* antiperovskite Mg₃NSb: GGA-PBEsol theoretical smallest direct gap 0.964 eV [observed: Mg3NSb (Pm-3m): smallest direct gap = 1.3 eV (film, 295 K, optical absorption onset)]
* ZrIrBi (space group F-43m): DFT-LDA theoretical smallest direct gap 0.641 eV
* HgGaBr₄ (space group P-1), at 1.5 GPa: B1WC theoretical smallest direct gap 3.489 eV
* CuSi2P3 (space group Imm2): HSE theoretical smallest direct gap 0.320 eV
* SiC (space group Pmm2): evGW0@PBEsol theoretical smallest direct gap 1.278 eV [observed: SiC (3C, F-43m): smallest direct gap = 6.0 eV (298 K)]
* GaScIn₂N₄ (space group Cm), +2% biaxial strain in the (100) plane: GGA-PBEsol theoretical smallest direct gap 1.210 eV
* In₂Te₅ (space group I4/m), -1.5% biaxial strain in the (001) plane: HSE12s theoretical smallest direct gap 1.645 eV, energy relative to the unstrained cell 1.509 meV/atom, mean in-plane stress, positive in tension -0.482 GPa
* Zn5Se3Te2 (space group Imm2): M08-SO theoretical smallest direct gap 3.485 eV